DFT results

Calculations on double perovskite Cs2NaScCl6 with HSE06 yield a theoretical band gap of 5.54 eV.
Calculations on orthorhombic TmCrO3 with r2SCAN+U (remark: 4f levels left out) yield a theoretical least direct gap of 3.08 eV. Experiment gives TmCrO3 (Pnma) an optical gap of 3.29 eV (from a Tauc plot for a direct gap, at an unstated temperature, by diffuse reflectance, on a powder).
Calculations on tetragonal Zr4NbNi4P4 in I4/m, No. 87 with r²SCAN (remark: +3.18 eV on another face) yield an adsorption energy of C less that of O by r2SCAN of 4.57 eV.
Calculations on VCuAl2 in P4/mmm with r²SCAN yield a volume of 13.6 Å³/atom.
With r²SCAN, we obtain for the (4-1-32) face of rhombohedral NaAsS2 in R-3, No. 148 a surface energy of 0.20 J/m2.
With r2SCANh, we obtain for rhombohedral Cu24Ta8Se31S in R3m, No. 160 a formation energy of -0.66 eV/atom.
Calculations on rhombohedral Li3NdTe3 in R-3, No. 148 with the study of doping limits (r2SCAN+rVV10, against HSE06's band edges) yield a n-type doping limit below the conduction-band bottom of 0.12 eV, a p-type doping limit above the valence-band top of 1.08 eV and a lower doping limit of 0.12 eV.
With r2SCAN+rVV10, we obtain for cubic Ba2ZnTeO6 in Fm-3m, No. 225 a density of 7.00 g/cm³, an energy above competing phases of -59 meV/atom and a cohesive energy of 4.87 eV/atom.
Calculations on monoclinic AlTaO4 in P2/c, No. 13 with r2SCAN+rVV10 yield a shear modulus of 113 GPa and a Young's modulus of 291 GPa.
With r2SCANh, we obtain for CuHg8Zn7O16 in P-1 a formation energy of -0.90 eV/atom.
With r²SCAN, we obtain for orthorhombic LaRhH in Cmcm, No. 63 a bulk modulus of 97 GPa.
Calculations on orthorhombic Rb2AgVTe4 in Fddd, No. 70 with r²SCAN yield a net magnetic moment of 0.00 μB/atom.
Calculations on Na2SrO2 in P-3m1 with HSE06 yield a theoretical band gap of 4.34 eV.
With the study of adsorption in HSE06+D4 (starting from r2SCAN's structures), we obtain for the (001) face of orthorhombic Lu3Cu3Ga8 in Immm, No. 71 an adsorption energy of S by HSE06+D4 of -2.61 eV.
Calculations on orthorhombic Hf2ZrGaN in Cmcm, No. 63 with r²SCAN yield a density of 10.65 g/cm³, an energy above competing phases of 5 meV/atom, a cohesive energy of 6.35 eV/atom and a states at Fermi level of 0.49 per eV per atom.
With r²SCAN, we obtain for rhombohedral Mn12Ge5 in R32, No. 155 a bulk modulus of 72 GPa.
With HSE06, we obtain for PoO2 in Fm-3m a theoretical least direct gap of 4.19 eV and a theoretical band gap with spin-orbit coupling of 1.88 eV.
Calculations on the (10-10) face of V2GaN MAX phase with r²SCAN yield a work function of 3.93 eV.
Calculations on the (001) surface of LuBi2O4I in P4/mmm with r²SCAN yield an ionization energy of 6.72 eV.
Calculations on SmSbO4 in P21/c with the study of doping limits (r2SCAN, against HSE06's band edges) yield a n-type doping limit below the conduction-band bottom of -0.21 eV and a p-type doping limit above the valence-band top of 1.33 eV.
With r2SCAN+rVV10, we obtain for AuInTe2 in I-42m an elongation of the equilibrium shape of 1, a flatness of the equilibrium shape of 2.07, a share of the equilibrium shape on its main form of face of 41 %, a mean surface energy of the equilibrium shape of 0.33 J/m², a formation energy of a 5 nm particle of -0.176 eV per atom and a sphericity of the equilibrium shape of 0.84.
Calculations on tetragonal NaLaCuTe4 in P4/nmm, No. 129 with r2SCAN+rVV10 yield a density of 6.25 g/cm³, an energy above competing phases of 8 meV/atom, a cohesive energy of 3.76 eV/atom and a states at Fermi level of 0.36 per eV per atom.
Calculations on the (11-21) face of hexagonal LaPtSn in P-62m, No. 189 with r²SCAN yield a surface energy of 0.95 J/m2.
With r²SCAN, we obtain for the (102) face of monoclinic Sc2NbCrC3 in C2/m, No. 12 a surface energy of 1.76 J/m2.